First-principles data

## stishovite (SiO2) in P42/mnm
GW (G0W0 from PBE) results
calculated bandgap: 7.77 eV
experiment: optical gap = 8.75 eV (single crystal, 290 K, optical absorption threshold)

## MgO₃Zn₂ in Imm2, under biaxial strain of +3% in the (001) plane
DFT (PBE) results
static relative permittivity: 8.8

## AsBGaSb in R3m
DFT (PBE) results
lowest zone-centre optic mode frequency (negative when imaginary): 71.93 cm-1

## hexagonal iron telluride in P6₃/mmc, +1% [0001] uniaxial strain
MACE-MPA-0 (machine-learned potential) results
strain-induced change in total energy: 0.590 meV atom⁻¹
uniaxial stress (+ tensile, − compressive): 1.011 GPa

## Ge₂Sb₂Se₂Te₃ in Cm
PET-MAD-S 1.6 (machine-learned potential) results
V/N: 30.3 Å³/atom

## Ba2SnPbO6 in P4/mmm
DFT (PBE) results
remark: doubtful
DOS within ~0.2 eV of EF: 0.068 states/eV per atom

## PdAgCu2 in P4/mmm, on the lattice of AuAgCu2
revPBE results
remark: doubtful
average vF: 7.968 10⁵ m/s

## ordered Hf₀.₇₅Zr₀.₂₅O₂ in I4̄2m
vdW-DF-cx results
remark: doubtful
mh* (harmonic average over directions): 1.273 m_0

## ordered CoGe₀.₅Si₀.₅ in Pmn2₁
MS2 results
DOS within ~0.2 eV of EF: 0.245 states/eV per atom
degree of spin polarisation around EF: 8.19 %
maximum local spin moment: 0.570 μ_B

## S₂SeTi₃ in P6̄m2, uniaxial [0001] strain of +1%, laterally clamped
DFT (PBE) results
remark: doubtful
DOS within ~0.2 eV of EF: 0.222 states/eV per atom

## BiCaI in Fmmm, at 6 GPa
DFT (PBE) results
remark: doubtful
DOS within ~0.2 eV of EF: 0.188 states/eV per atom

## Ag₆AlPb in Pmm2
MACE-MPA-0 (machine-learned potential) results
remark: without LO-TO splitting
highest Γ-point phonon frequency: 184 cm-1